| formula | symmetry | system | functional | remark | electron effective mass m* [m_e] | measured |
|---|---|---|---|---|---|---|
| tetragonal AlNbO4 (aluminum niobium oxide) | I41/a | - | PBEsol | - | 1.75 | - |
| orthorhombic Pb2TiSnO6 (lead titanium tin oxide) | Pmm2 | -1.5% isotropic strain within the (100) plane | PBE | - | 0.61 | - |
| Pb2SnHf3O9 | P-3m1 | - | r2SCAN | - | 0.29 | - |
| tetragonal Cu4WO4 (copper tungsten oxide) | I4/mmm | - | r2SCAN | doubtful | 2.35 | - |
| cubic Pb2AlBiO6 (lead aluminum bismuth oxide) | Fm-3m | external pressure of 4 GPa | GLLB-SC | doubtful: the differences between the cells may be largely numerical noise or rounding | 0.30 | - |
| monoclinic CdZnTe2 (cadmium zinc telluride) | Cm | -1.5% isotropic strain within the (001) plane | PBEsol | - | 0.07 | - |
| cadmium thiogallate (CdGa2S4) | - | - | PBE | - | 0.22 | electron mass 0.19 m_e (single crystal, in the basal plane, 10 K, analysis of measured exciton spectra) |
| trigonal Al3PAs2 | P3m1 | - | r2SCAN | - | 0.32 | - |
| orthorhombic ZnSiN2 | Pna21 | - | mBJ | - | 0.35 | - |
| monoclinic ZrGeO4 | P21/m | - | PBEsol | doubtful | 1.11 | - |
| monoclinic Sn2GeSi3N8 | Pm | - | PBEsol | - | 0.32 | - |
| trigonal SnSiC2 | P3m1 | - | LDA | - | 0.34 | - |
| Na2La2Ti3O10 | I4/mmm | - | r²SCAN+D3(BJ) | - | 0.63 | - |
| hexagonal WMoS2Se2 | P-6m2 | - | PBE+D3(BJ) | - | 0.63 | - |
| B3N2P | Cm | - | mBJ | - | 0.51 | - |
| Mg3CdZn2Se6 | P3m1 | - | PBEsol | - | 0.12 | - |
| WSeTe | - | two-dimensional crystal | PBEsol | doubtful | 0.53 | - |
| NaLaTi2O6 | I-42m | at 2 GPa | PBEsol | doubtful | 0.69 | - |
| WMoSe4 (tungsten molybdenum selenide) | - | two-dimensional crystal, uniaxial strain εxx = +2.25%, x ∥ shortest lattice vector | PBEsol | - | 0.42 | - |
| orthorhombic MgGeN2 | Pna21 | +2% strain applied along the [010] axis | GLLB-SC | - | 0.28 | - |
| orthorhombic BaSrZr2O6 (barium strontium zirconium oxide) | Pmm2 | -1.5% isotropic strain within the (001) plane | PBE | - | 0.62 | - |
| orthorhombic W3MoS8 (tungsten molybdenum sulfide) | Imm2 | - | PBE+D3(BJ) | doubtful | 0.54 | - |
| CdSnO3 | C2/m | - | PBE | - | 0.12 | - |
| Si2CN4 | Aea2 | +1.2% biaxial strain in the (001) plane | GFN1-xTB (tight binding) | - | 1.52 | - |
| monoclinic Sn2GeSi7 | Cm | -2% isotropic strain within the (010) plane | PBE | - | 0.29 | - |
| cubic BaTiO3 (barium titanium oxide) | Pm-3m | constrained to the BaZrO3 lattice | AM05 | - | 0.64 | unstrained BaTiO3 (phase not stated): electron mass 10 m_e (smallest effective mass, slightly oxygen-deficient) |
| orthorhombic MgCdSn2O6 (magnesium cadmium tin oxide) | Pmn21 | - | PBEsol | - | 0.21 | - |
| monoclinic Sc2YAl3N6 (scandium yttrium aluminum nitride) | C2/m | - | LAK | - | 0.35 | - |
| Cd4Si3GeN8 | P1 | on the lattice of Zn4Si3GeN8 | PBEsol | - | 0.34 | - |
| orthorhombic ZnInAlO4 (zinc indium aluminum oxide) | Imma | - | PBEsol | - | 0.25 | - |
| anti-Ruddlesden–Popper Ca4As2O | I4/mmm | +1% strain applied along the [001] axis | TPSS | - | 0.27 | - |
| monoclinic CdSnCl4 (cadmium tin chloride) | C2/m | - | WC | - | 0.64 | - |